When Ba7La16Cu4Pt4VO40 (C2) is calculated with r²SCAN+U, the shear elastic modulus is 49 GPa and the tensile modulus is 130 GPa.
We ran r2SCAN on NaPd₂Si₂ (I4/mmm) and found that its shear elastic modulus is 28 GPa and its tensile modulus is 76 GPa.
We ran r²SCAN+rVV10 on ZnAlON (Pmc2₁) and found that its shear elastic modulus is 79 GPa and its tensile modulus is 205 GPa.
We ran r2SCAN on V₈C₇ (P4₃32) and found that its shear elastic modulus is 190 GPa and its tensile modulus is 460 GPa.
When Zr₄NbTe₄ (I4/m) is calculated with r2SCAN, the shear elastic modulus is 25 GPa and the tensile modulus is 67 GPa.
We ran r²SCAN+rVV10 on SrSn₃Se₄ (Pm) and found that its shear elastic modulus is 20 GPa and its tensile modulus is 49 GPa.
We ran r2SCAN on Tl₄Nb₄O₁₃ (Pmma) and found that its shear elastic modulus is 78 GPa and its tensile modulus is 197 GPa.
We ran r2SCAN on Ti₅V (Amm2) and found that its shear elastic modulus is 38 GPa and its tensile modulus is 101 GPa.
When Sc₁₇TiMo₃O₃₆ (P1) is calculated with r2SCAN, the shear elastic modulus is 81 GPa and the tensile modulus is 213 GPa.
When BaPd₆Ga₄ (P6̄m2) is calculated with r2SCAN, the shear elastic modulus is 39 GPa and the tensile modulus is 106 GPa.
When CuMnCl₃ (R3̄) is calculated with PBEsol, the shear elastic modulus is 7 GPa and the tensile modulus is 19 GPa.
When Sr₃SbP (P2₁/c) is calculated with r²SCAN+rVV10, the shear elastic modulus is 20 GPa and the tensile modulus is 49 GPa.
When Ti₄In₂C (I4₁/amd) is calculated with r2SCAN, the shear elastic modulus is 75 GPa and the tensile modulus is 188 GPa.
We ran r²SCAN+rVV10 on LiSc(CN₂)₂ (Pbcn) and found that its shear elastic modulus is 21 GPa and its tensile modulus is 57 GPa.
We ran r²SCAN+rVV10 on Mg₂ZnAs₂ (Ibca) and found that its shear elastic modulus is 31 GPa and its tensile modulus is 80 GPa.
We ran r2SCAN on Ag₁₆Ta₁₅WO₄₈ (R3̄) and found that its shear elastic modulus is 80 GPa and its tensile modulus is 211 GPa.
When Cu₈Cd₃ZrSn₄Te₈Se₈ (Imm2) is calculated with r²SCAN+rVV10, the shear elastic modulus is 15 GPa and the tensile modulus is 40 GPa.
We ran r2SCAN on YCu3V4O12 (Im-3) and found that its shear elastic modulus is 115 GPa and its tensile modulus is 296 GPa.
We ran r2SCAN on HoFeCo (Imma) and found that its shear elastic modulus is 50 GPa and its tensile modulus is 129 GPa.
When Mg₂IrAl₃ (P6₃/mmc) is calculated with r2SCAN, the shear elastic modulus is 61 GPa and the tensile modulus is 153 GPa.
When Cu₂SiTe₂Se (Cmc2₁) is calculated with r²SCAN+rVV10, the shear elastic modulus is 29 GPa and the tensile modulus is 75 GPa.
We ran r2SCAN on Ta₈Rh (I4/mmm) and found that its shear elastic modulus is 68 GPa and its tensile modulus is 184 GPa.
When sinoite (disilicon dinitride oxide) is calculated with r2SCAN, the shear elastic modulus is 102 GPa and the tensile modulus is 244 GPa. As measured, Si2ON2 (Cmc21) has a shear modulus of 90.6 GPa (polycrystal, 100% dense, ultrasonic pulse-echo overlap and resonance) and a Young's modulus of 220 GPa (ceramic, hot-pressed).
We ran r2SCAN on Na₂Ir₂O₇ (Imma) and found that its shear elastic modulus is 70 GPa and its tensile modulus is 176 GPa.
When Sc₄HfN₄ (R3̄m) is calculated with r2SCAN, the shear elastic modulus is 96 GPa and the tensile modulus is 240 GPa.
We ran r2SCAN on Ra₃GeO₅ (I4/mcm) and found that its shear elastic modulus is 35 GPa and its tensile modulus is 90 GPa.
We ran r²SCAN+rVV10 on RhPdB (Fdd2) and found that its shear elastic modulus is 68 GPa and its tensile modulus is 188 GPa.
We ran r2SCAN on Fe₁₃Ge₂ (P1̄) and found that its shear elastic modulus is 75 GPa and its tensile modulus is 196 GPa.
We ran r²SCAN+rVV10 on Rb₂PdSe₂ (Immm) and found that its shear elastic modulus is 15 GPa and its tensile modulus is 40 GPa.
We ran r²SCAN+rVV10 on C₄O₂N₁₀ (P2₁/c) and found that its shear elastic modulus is 5 GPa and its tensile modulus is 13 GPa.
We ran r²SCAN+rVV10 on Hg3In2Se6 (C2) and found that its shear elastic modulus is 14 GPa and its tensile modulus is 38 GPa.
When Ca2GdO3 (P-3m1) is calculated with r²SCAN+rVV10, the shear elastic modulus is 85 GPa and the tensile modulus is 211 GPa.